Formula  Symmetry  System  observed  Method  Volume per atom [Å^3/atom]
CdHgTe2  Pmn21  -  -  PBEsol  36
Na2AgAuTe2  P-6m2  -  -  r2SCAN+SOC  27
monoclinic Sr<sub>2</sub>Li<sub>2</sub>HfSe<sub>5</sub>  C2/m  -  -  r2SCAN+D3(BJ)  24
L12 TiRh<sub>3</sub>  -  +3% uniaxial strain along [111]  unstrained TiRh3 (Pm-3m): volume = 13.96 Å³/atom (diffraction)  BLYP  15
Sn2Si2Ge  Cm  -  -  r2SCAN  26
Y3AuCu2  P4/mmm  -  -  r2SCAN+D3(BJ)+SOC  21
L11 PtCu  R-3m  -  -  PBEsol  13
rhombohedral SnHfO<sub>3</sub>  R3m  started as R3m  -  MS0  14
Ni2AuGa  Fm-3m  -  -  HSE06  13
tetragonal NbNi<sub>2</sub>Si<sub>2</sub>  I4/mmm  -  -  PBEsol  13
monoclinic Sr<sub>2</sub>SiF<sub>8</sub>  C2/m  +2% uniaxial strain along [001]  -  r2SCANh  14
cubic TiCu<sub>2</sub>Al  Fm-3m  +2% biaxial strain in the (110) plane  unstrained TiCu2Al (Fm-3m): volume = 13.66 Å³/atom (diffraction)  r2SCAN-L  14
TaNb2Mn  Immm  -  -  r2SCAN  16
trigonal GeSi<sub>6</sub>C  P3m1  -  -  PBEsol  18
trigonal Hf<sub>2</sub>SnSSe<sub>5</sub>  P3m1  +1.6% uniaxial strain along [11-20]  -  PET-OMAD-S+D3(BJ) (machine-learned potential)  23
orthorhombic ordered Ba<sub>0.5</sub>Sr<sub>0.5</sub>PbO<sub>3</sub>  Imm2  -  -  LDA  15